Compound, Space group, Case, experiment, Method, Remark, Magnetic moment per atom [Bohr magnetons per atom]
MnRh₄Au, No. 2, -, -, DFT (PBEsol), -, 0.00
NbZrVS₆, No. 156, -, -, r2SCAN+rVV10, -, 0.12
L10 MnGa, -, "under uniaxial strain of +3% in the [110] direction, other dimensions fixed", -, DFT (PBEsol), not the ground state, 0.00
W₂Co₃Cu, No. 166, constrained to the Nb₂Co₃Cu lattice, -, LAK, -, 1.20
PrSCl, No. 129, -, -, PBEsol+SOC, -, 0.65
VMo3S7Se, P3m1, -, -, HSE06+D3(BJ), -, 0.08
L10 CoPt, P4/mmm, "+1% uniaxial strain along [001], other dimensions held", unstrained CoPt (P4/mmm): net moment = 1.2 μB/atom, optB88-vdW, -, 1.09
Fe₂Pt₃Pd₂, No. 12, UUD spin structure, -, DFT (r2SCAN), -, 0.35
Ag₂Cr₂TiSe₆, No. 162, -, -, rMS-RPBEl, -, 0.54
NiCO₅, No. 1, udud magnetic order, -, DFT-LDA, -, 0.00
MnPd2, Cmcm, -, -, DFT (PBEsol), not the ground state, 1.48
Rb₂MnFeC₆N₆, No. 225, uniaxial strain ε = -1% along [111], -, DFT (r2SCAN), -, 0.06
Ba₃HfMn₂O₉, No. 164, +4.5% [0001]/[11-20] shear strain, -, hybrid DFT (HSE06), -, 0.00
TiZrVTe6, Cm, -, -, r2SCAN+rVV10, -, 0.20
MnMo, No. 129, constrained to the MnCr lattice, -, DFT (r2SCAN), -, 0.70
Sc₂FeZn₄Ge₂, No. 139, constrained to the Sc₂FeAl₄Ge₂ lattice, -, DFT (PBEsol), -, 0.22
CrIr₇, No. 225, "ε_biax = +3% in the (111) plane, all other strains zero", -, DFT (r2SCAN), -, 0.25
RaSrCaFeS₆, No. 216, -, -, DFT (PBEsol), -, 0.30
Fe₃Sn₂, No. 166, at a pressure of 4.5 GPa, "Fe3Sn2 (R-3m) at ambient pressure: net moment = 1.18 μB/atom (roughly, at 5 K)", DFT (PBEsol), -, 1.17
NbMnPd₆, No. 123, at a pressure of 10 GPa, -, DFT-LDA, -, 0.56
MnCu₂TeO₆, No. 146, -, -, hybrid DFT (HSE06), -, 0.30
TlTiSe₂, No. 15, -, -, DFT (r2SCAN), -, 0.25
Fe₂CoNiGe₈, No. 71, -, -, OFR2, -, 0.11
VW₃S₇Te, No. 156, -, -, HISS, -, 0.09
HgMn₃S₂Te₂, No. 8, constrained to the HgZn₃S₂Te₂ lattice, -, DFT (r2SCAN), -, 1.85
Pu₄LuCo₃, No. 140, -, -, PBEsol+SOC, -, 2.19
Fr₂CuCl₅, No. 123, -, -, MS0, "doubtful: the k-mesh, or the interpolation on it, may be too coarse", 0.16
Cs2UBr6, Fm-3m, -, -, DFT (r2SCAN), -, 0.22
LiLa₂RuO₆, No. 14, (001) plane strained biaxially by -2.4%, -, DFT (r2SCAN), -, 0.30
Ti₄MoCu₃, No. 123, -, -, PBEsol+SOC, -, 0.24
VPt₃Se₆Te₂, No. 156, "under uniaxial strain of +2% in the [11-20] direction, other dimensions fixed", -, HSE06+D3(BJ), -, 0.14
PdNi₂, No. 164, (0001) plane strained biaxially by +1.5%, -, DFT (PBEsol), doubtful, 0.56